DFT-LDA gives Ti2PtPdIn2 [P-6m2, hexagonal] a density of states within about 0.2 eV of the Fermi energy of 0.710 states/eV per atom.

DFT (PBEsol) predicts that NbNi2 [Cmcm, orthorhombic] (+0.8% isotropic strain within the (001) plane) (remark: without LO-TO splitting) has an ω_max(Γ) of 243 cm-1.

DFT (PBEsol) predicts that K3H2Cl [P-3m1, trigonal] has an enthalpy of formation of -0.8 eV/atom.

DFT (PBEsol) gives InAl5P6 [R3] a hole effective mass (harmonic mean over directions) of 0.400 m₀, a polycrystalline shear modulus in the Voigt-Reuss-Hill approximation of 41.70 GPa, a Young's modulus (Voigt–Reuss–Hill average) of 107.2 GPa, an elastic stiffness c11 of 144.2 GPa and an elastic stiffness c12 of 58.72 GPa.

PBEsol+D3(BJ) gives kesterite-type Cu2ZnSnS4 (+1.2% isotropic strain within the (001) plane) a strain energy E_s of 1.500 meV atom⁻¹ and a mean in-plane stress (negative in compression) of 1.001 GPa.

r2SCAN+rVV10 gives BaTiTa2O8 [P-3m1] a hole effective mass (harmonic mean over directions) of 2.736 m₀.

HSE06 hybrid DFT predicts that SrScAs [P4/nmm, tetragonal] has an average volume per atom of 30 Å^3/atom.

BLYP predicts that Fe3Ge [Pm-3m, cubic] (-0.8% isotropic strain within the (001) plane) has a net spin moment of 1.6 μB per atom. When unstrained Fe3Ge (cubic L1_2 (ε1), Pm-3m) is measured, the saturation moment per atom is 1.65 μB (0 K).

DFT (PBEsol) predicts that akimotoite (MgSiO3) [R-3] (-1.5% uniaxial strain along [1-100]) (remark: without LO-TO splitting) has an ω_max(Γ) of 784 cm-1. When unstrained MgSiO3 (R-3) is measured, the highest zone-centre phonon is 802 cm⁻¹ (powder, 293 K, Raman spectroscopy).

BEEF-vdW gives HfZr2Pt3Sn3 [Amm2, orthorhombic] (lattice fixed to that of HfZr2Pt3Zn3) a density of states within about 0.2 eV of the Fermi energy of 0.714 states/eV per atom.

r2SCAN meta-GGA predicts that ordered W0.75Mo0.25 [Pm-3n, cubic] has an enthalpy of formation of 0.1 eV/atom.

r2SCAN meta-GGA gives α-BiFeO3 (+2% isotropic strain within the (10-10) plane) a net spin moment of 0.0 μB per atom. Experiment gives BiFeO3 (perovskite) a saturation moment per atom of 0.01 μB (in a saturating field, 5 K, weak ferromagnetism of canted antiferromagnet, epitaxial film, SQUID magnetometry).

r2SCAN meta-GGA predicts that Ag2HgSnS4 [I-42m, tetragonal] (ε_[001] = +0.5%, uniaxial) has a unit-cell parameter a of 5.743 Å, a lattice constant c of 12.00 Å, a density of 5.565 g/cm³, an average nearest-neighbour interatomic distance of 2.476 Å, a minimum first-shell distance around Ag of 2.547 Å and a longest center-to-vertex distance in the Ag coordination polyhedron of 2.547 Å. Experimentally, unstrained Ag2HgSnS4 (orthorhombic) has a density of 5.774 g/cm³ (calculated from lattice parameters, X-ray).

r2SCAN+D3(BJ) gives Sn2SiS3Se3 [P3m1, trigonal] an average volume per atom of 23 Å^3/atom.

r2SCAN meta-GGA predicts that Ta2Ti2GeSi [P4mm, tetragonal] (lattice fixed to that of Zr2Ti2GeSi) has an average nearest-neighbour interatomic distance of 2.711 Å and an average of the 5 shortest interatomic distances from the Ta site of 2.782 Å.

DFT (PBEsol) gives AgAuAl2O4 [P-3m1, trigonal] (superlattice period 2 + 2) a hole effective mass (harmonic mean over directions) of 1.056 m₀, a polycrystalline shear modulus in the Voigt-Reuss-Hill approximation of 68.14 GPa, a Young's modulus (Voigt–Reuss–Hill average) of 181.7 GPa and a VRH Poisson's ratio of 0.333.

HSE06 hybrid DFT gives Ga2Te3 [I41md, tetragonal] (-1.5% isotropic strain within the (001) plane) a theoretical bandgap energy of 1.6 eV. Experiment gives unstrained Ga2Te3 (sphalerite type, F-43m) a band gap of 1.1 eV.

r2SCAN meta-GGA predicts that Cs2PdH6 [Fm-3m, cubic] has an average volume per atom of 20 Å^3/atom.

PET-OMat-S (machine-learned potential) gives NbCoPb [F-43m, cubic] a polycrystalline shear modulus in the Voigt-Reuss-Hill approximation of 54.62 GPa, a Young's modulus (Voigt–Reuss–Hill average) of 143.8 GPa, an elastic stiffness c11 of 238.7 GPa, an elastic stiffness c12 of 75.84 GPa, an elastic stiffness c44 of 41.59 GPa and a VRH Poisson's ratio of 0.316.

HSEsol+SOC predicts that ZrAuLi2 [Pmm2, orthorhombic] has a theoretical bandgap energy of 0.0 eV.

MACE-MPA-0 (machine-learned potential) predicts that cubic KTaO3 has an average volume per atom of 13 Å^3/atom. Experimentally, it has a volume of 12.69 Å³/atom (298 K, diffraction).

r2SCAN meta-GGA predicts that K2NbRuO6 [P4/mmm, tetragonal] has a density of states within about 0.2 eV of the Fermi energy of 0.233 states/eV per atom and a spin polarization near E_F of 48.54 %.

r2SCAN+D3(BJ) gives Au2N2C2SO [Pm] (+3% biaxial strain in the (001) plane) (remark: without LO-TO splitting) an ω_max(Γ) of 2256 cm-1.

DFT (PBEsol) gives LaLuScCd3 [I4/mmm, tetragonal] an enthalpy of formation of -0.3 eV/atom.

r2SCAN meta-GGA predicts that Ta3Ir4Cu [Pmmm, orthorhombic] has an average volume per atom of 15 Å^3/atom.

DFT (PBEsol) predicts that YScIn2N4 [R-3m, rhombohedral] has a bulk modulus B of 184 GPa.

TASK predicts that AlB5N6 [P3m1, trigonal] (+0.75% isotropic strain within the (0001) plane) has a theoretical min. direct gap of 6.309 eV.

DFT (PBEsol) gives TaWN [P31m, trigonal] a density of states within about 0.2 eV of the Fermi energy of 0.506 states/eV per atom, a polycrystalline shear modulus in the Voigt-Reuss-Hill approximation of 145.5 GPa, a Young's modulus (Voigt–Reuss–Hill average) of 379.9 GPa, an elastic stiffness c11 of 500.4 GPa, an elastic stiffness c12 of 205.1 GPa and an elastic stiffness c13 of 265.9 GPa.

r2SCAN meta-GGA gives delafossite PdCoO2 [R-3m, rhombohedral] (-1.6% isotropic strain within the (10-10) plane) a unit-cell parameter a of 2.843 Å, a lattice constant c of 17.47 Å, a density of 8.162 g/cm³, an average nearest-neighbour interatomic distance of 1.900 Å, a minimum first-shell distance around O of 1.877 Å and a longest center-to-vertex distance in the O coordination polyhedron of 1.971 Å. Experimentally, unstrained PdCoO2 (3R delafossite, R-3m) has a = 2.83, c = 17.73 Å (300 K).

r2SCAN+SOC gives BaSrLaCa3 [I4/mmm] a density of states within about 0.4 eV of the Fermi energy of 1.453 states/eV per atom and an alloy formation enthalpy from the P4/mmm parent compounds BaSr2Ca3 and BaLa2Ca3 of 25.29 meV atom⁻¹.

DFT (PBEsol) gives PtNiAl2 [I-4m2, tetragonal] a bulk resistivity at room temperature of 11 μΩ cm.

r2SCAN meta-GGA gives Sr2Rh [Fm-3m] an enthalpy of formation of -0.1 eV/atom.